## Mg$_{3}$Al$_{2}$N$_{4}$ (No. 15), +3% uniaxial strain parallel to [001]
PBE0 results
computed E$_{gap}$: 4.46 eV

## InGaAlAs3 (P3m1)
GW (G0W0@PBE) results
computed E$_{gap}$: 0.63 eV

## Ru, P = 6 GPa
DFT (LDA) results
DOS within ~0.2 eV of E$_{F}$: 0.747 states/eV per atom
mean Fermi velocity ⟨v$_{F}$⟩: 6.962 10⁵ m/s

## SnGeO4 (Cmmm), +3% uniaxial strain along [001]
HSE06@PBE results
computed lowest direct bandgap: 2.147 eV

## GeSi$_{3}$ (No. 156), biaxial ε$_{∥}$ = -1.2%, (0001) plane
RPBE results
computed lowest direct bandgap: 0.648 eV

## Ti (No. 225), P = 2 GPa
GFN1-xTB (tight binding) results
cell volume per atom: 18.1 A^3/atom
experiment: Ti (P63/mmc) at ambient pressure: volume 17.66 Å³/atom (diffraction)

## RbCuMnS$_{2}$ (No. 119), biaxial ε$_{∥}$ = -4.5%, (001) plane
mBJ results
largest on-site spin moment: 4.240 Bohr magnetons

## MoVN2 (P4/mmm)
DFT-PBE results
remark: doubtful
DOS within ~0.2 eV of E$_{F}$: 0.764 states/eV per atom

## SrAu$_{2}$ (No. 191)
DFT-PBE results
DOS within ~0.2 eV of E$_{F}$: 0.323 states/eV per atom
mean Fermi velocity ⟨v$_{F}$⟩: 8.113 10⁵ m/s
G$_{Hill}$: 16.66 GPa
E$_{VRH}$: 45.14 GPa
C$_{11}$: 99.69 GPa
C$_{12}$: 76.05 GPa

## Pt$_{3}$PdSi$_{4}$ (No. 6), +2% [100] uniaxial strain, lateral dimensions fixed
DFT-PBE results
mean nearest-neighbour distance: 2.452 Å
minimum first-shell distance around Si: 2.440 Å
longest Si bond length in the first coordination shell: 2.921 Å

## BaAl$_{4}$ (No. 139), biaxial ε$_{∥}$ = +1.5%, (001) plane
DFT-r2SCAN results
DOS within ~0.2 eV of E$_{F}$: 0.249 states/eV per atom
strain energy: 3.401 meV atom⁻¹
direction-averaged in-plane stress σ$_{ip}$ (positive for tension): 1.552 GPa

## LaPt$_{2}$GeSn (No. 25), -1.5% uniaxial strain parallel to [001]
DFT-PBEsol results
DOS within ~0.2 eV of E$_{F}$: 0.579 states/eV per atom

## Hf3S4Se2 (P-3m1), +1% biaxial strain in the (0001) plane
PBE+D3(BJ) results
lowest ω$_{opt}$(Γ) (< 0 if imaginary): 19.85 1/cm

## delafossite ScCuO2 (R-3m), at 6 GPa
r2SCANh results
computed lowest direct bandgap: 3.288 eV
experiment: ScCuO2 (3-layer polytype, R-3m) at ambient pressure: optical gap 3.88 eV (powder, UV-vis absorption spectra)

## rock-salt SnS
revPBE results
computed E$_{gap}$: 0.00 eV
experiment: SnS (orthorhombic, Pnma): band gap 1.1 eV (approximate)

## Fe$_{6}$SnAs (No. 187), biaxial ε$_{∥}$ = -1%, (0001) plane
CHGNet 0.3.0 (machine-learned potential) results
cell volume per atom: 12.9 A^3/atom

## RbH$_{2}$PO$_{3}$Te (No. 8)
MACE-MPA-0 (machine-learned potential) results
incompressibility: 18 GPa

## Re$_{2}$SSe$_{3}$ (No. 8)
DFT-PBE results
DOS within ~0.2 eV of E$_{F}$: 0.377 states/eV per atom

## Sr$_{2}$MnFeO$_{6}$ (No. 123), biaxial ε$_{∥}$ = -1.6%, (100) plane
DFT-PBEsol results
DOS within ~0.2 eV of E$_{F}$: 0.325 states/eV per atom
spin polarisation in the vicinity of the Fermi level: 28.08 %
largest on-site spin moment: 2.740 Bohr magnetons
strain energy: 6.784 meV atom⁻¹
direction-averaged in-plane stress σ$_{ip}$ (positive for tension): -5.967 GPa

## GaB$_{4}$P$_{4}$As (No. 160)
DFT-r2SCAN results
remark: without LO-TO splitting
highest optical phonon frequency at Γ: 776 1/cm

## GaInN$_{2}$ (No. 160)
DFT-PBEsol results
lowest ω$_{opt}$(Γ) (< 0 if imaginary): 102.9 1/cm

## YTaO$_{4}$ (No. 115), using the InTaO$_{4}$ cell parameters
DFT-PBE results
lowest ω$_{opt}$(Γ) (< 0 if imaginary): -152.9 1/cm

## WMoS$_{2}$Se$_{2}$ (No. 156)
PBE+D3(BJ) results
remark: doubtful: the gap is so narrow that the bands may be crossed or inverted
computed lowest direct bandgap: 0.121 eV
experiment: WMoS2Se2 (alloy, P63/mmc): optical gap 1.74 eV (nanostructure, UV-Vis absorbance)

## CrFeNi$_{2}$P$_{2}$ (No. 189), biaxial ε$_{∥}$ = -1.5%, (0001) plane
PET-OMat-S (machine-learned potential) results
cell volume per atom: 11.1 A^3/atom